Computed values

LaPd3B (space group P4mm); r2SCAN meta-GGA; G: 42.8 GPa; tensile modulus: 117 GPa; ν: 0.36; theoretical density: 9.37 g/cm^3; bulk modulus B: 142 GPa; A^U: 0.22
Li3Pu3VS8 (space group R-3m); r2SCAN meta-GGA; atomic volume: 21.4 Å³/atom
Cu3TiTe3Se (space group R3m); r²SCAN+rVV10; number of electrons in occupied 3d states per Cu atom: 9.7; barycentre of the filled part of the Cu 3d band referenced to the Fermi energy: -2.47 eV; number of electrons in occupied 3d states per Ti atom: 2.9; barycentre of the filled part of the Ti 3d band referenced to the Fermi energy: -1.83 eV; number of electrons in occupied 5s states per Te atom: 1.8; barycentre of the filled part of the Te 5s band referenced to the Fermi energy: -11.10 eV
C4H12CuN2O6 (space group C2/c); r²SCAN+rVV10; atomic volume: 7.9 Å³/atom; vs experimental value: volume 8.51 Å³/atom (diffraction)
Pd6GaAl2 (space group P42/mnm); r2SCAN meta-GGA; number of electrons in occupied 4d states per Pd atom: 9.3; barycentre of the filled part of the Pd 4d band referenced to the Fermi energy: -3.31 eV; number of electrons in occupied 4s states per Ga atom: 1.0; barycentre of the filled part of the Ga 4s band referenced to the Fermi energy: -7.80 eV; number of electrons in occupied 4p states per Ga atom: 2.1; barycentre of the filled part of the Ga 4p band referenced to the Fermi energy: -4.77 eV
K2Co(C2O4)2·6H2O (space group P21/c); r²SCAN+U+rVV10; electron effective mass: 4.40 mₑ
Zn2Ga6Sn (space group P4/mmm); r2SCAN meta-GGA; D(EF) with spin-orbit interaction: 0.32 per eV per atom
V5Ru6Pd (space group Immm); r²SCAN with spin–orbit coupling; mL(Pd) with spins along the a direction: 0.008 Bohr magnetons; orbital moment of Pd for c-axis magnetisation: 0.006 Bohr magnetons
SrPt2Si2 (space group P4/nmm); r2SCAN meta-GGA; minimum Pt–Si interatomic distance: 2.47 angstrom; minimum Sr–Si interatomic distance: 3.25 angstrom
Zr6PtIn2 (space group P-62m); r2SCAN meta-GGA; log-log slope of magnetic moment versus volume: 8.28; bulk modulus B: 106 GPa
CsRb2Au3Sb2 (space group R-3m); r²SCAN+rVV10; me* (DOS): 0.33 mₑ; Nc at room temperature: 4.7e+18 cm^-3; energy difference between the first and second conduction bands: 0.56 eV; mh*: 0.52 mₑ; hole DOS effective mass: 2.4 mₑ; effective density of states for holes at room temperature: 9.3e+19 cm^-3
Ba2Ru3O8 (space group C2/m); r2SCAN meta-GGA; me* (DOS): 8.9 mₑ; Nc at room temperature: 6.6e+20 cm^-3; CB1–CB2 separation within the CBM spin channel: 0.08 eV; mh*: 8.6 mₑ; hole DOS effective mass: 12 mₑ; effective density of states for holes at room temperature: 1e+21 cm^-3
MnSnMoO6 (space group P42nm); r²SCAN+U; energy above the ground-state hull: 69 meV/atom; theoretical density: 6.03 g/cm^3; energy of formation including the spin-orbit interaction: -1.962 eV/atom
L12 ScGa3 (space group Pm-3m); r2SCAN meta-GGA; avg. Bader charge (Sc): 1.40 e; avg. Bader charge (Ga): -0.47 e
BaAuGe (space group P-6m2); r2SCAN meta-GGA; avg. Bader charge (Ba): 1.33 e; avg. Bader charge (Au): -0.93 e; avg. Bader charge (Ge): -0.39 e
PrRuGe (space group P4/nmm); r2SCAN meta-GGA; enthalpy of formation: -0.71 eV/atom